DFT results

Crystal & Symmetry & System & lab value & Theory & Remark & Calculated electronic band gap [eV] \\
\hline
orthorhombic copper tin oxide (CuSn$_{3}$O$_{4}$) & Pmm2 & - & - & PBE+D3(BJ) & - & 0.00 \\
monoclinic palladium nickel germanide (PdNiGe$_{2}$) & P2$_{1}$/m & (010) surface, 7.0 Å thick film & - & rev-vdW-DF2 & - & 0.00 \\
CdCl2 & R-3m & sheet, 3 layers & bulk CdCl2 (R-3m): band gap 6.4 eV (single crystal, near-normal-incidence reflectance) & DFT (PBE) & - & 3.63 \\
orthorhombic ordered In$_{0.5}$Ga$_{0.5}$P & Pmn2$_{1}$ & - & In0.5Ga0.5P (phase not stated): band gap 1.86 eV (lattice-matched to GaAs; varies with ordering) & HSE06@PBE & - & 1.84 \\
O3-type sodium cobalt oxide & - & - & - & DFT (PBE) & - & 0.89 \\
tetragonal ordered Sc$_{0.5}$Al$_{0.5}$N & P4/mmm & - & - & DFT (PBEsol) & - & 0.62 \\
tetragonal Sr$_{2}$AsH & P4/mmm & - & - & DFT (PBE) & - & 0.00 \\
cubic perovskite potassium bismuthate & Pm$\bar{3}$m & - & KBiO3 (phase not stated): band gap 2.04 eV & DFT (PBEsol) & - & 0.00 \\
cubic aluminum phosphide & - & (110) surface, 9.7 Å thick film & bulk AlP (zincblende, F-43m): band gap 2.45 eV (298 K, indirect) & DFT-LDA & - & 0.92 \\
orthorhombic intermetallic WMo$_{2}$ & Fmmm & - & - & DFT-LDA & - & 0.00 \\
orthorhombic MoB$_{4}$ (molybdenum tetraboride) & Immm & (110) surface, 10.1 Å thick film & - & revPBE & - & 0.00 \\
monoclinic BiSb$_{3}$Se$_{3}$Te$_{3}$ & Pm & - & - & DFT-LDA & - & 0.16 \\
smithsonite (zinc carbonate) & - & - & - & HSE06@PBE & - & 5.84 \\
Zn (zinc) & - & film with its surfaces parallel to the (10$\bar{1}$0) planes, t ≈ 11 Å, outermost Zn atoms replaced with Pb & - & PW91+SOC & - & 0.00 \\
zinc-blende CuCl & F-43m & - & band gap 3.35 eV (bulk) & HSEsol & - & 2.33 \\
rock-salt rubidium fluoride & - & (001) surface, 8.6 Å thick film & bulk RbF (Fm-3m): band gap 10.4 eV & HSE06@PBE & - & 6.74 \\
2H delafossite cuprous aluminate & - & - & - & DFT (PBEsol) & - & 1.95 \\
InGa2AlP4 & Cm & (010) surface, 5.9 Å film & - & HSE06@PBE & - & 1.88 \\
Ge5STe4 & Cm & (010) surface, 8.1 Å film & - & r2SCAN meta-GGA & - & 0.74 \\
zirconium tin telluride (ZrSnTe$_{4}$) & - & 2D sheet & - & DFT-LDA & - & 0.00 \\
monoclinic SnSSe & P2$_{1}$/m & - & SnSSe (alloy, P-3m1): band gap 1.59 eV (nanostructure, diffuse reflectance) & HSE06@PBE & - & 1.43 \\
trigonal ZrSSe & P3m1 & 2D sheet, 1L & ZrSSe (P-3m1): band gap 1.46 eV (single crystal, n-type, approximate) & HSE06@PBE & doubtful: differences from other cells or methods may come from unequal k-meshes, smearings or other settings & 1.50 \\
YGa3O6 & R3 & - & - & DFT (PBEsol) & - & 2.87 \\
triclinic ZnCd$_{3}$Se$_{4}$O$_{12}$ & P$\bar{1}$ & - & - & HSE06 hybrid DFT & - & 4.78 \\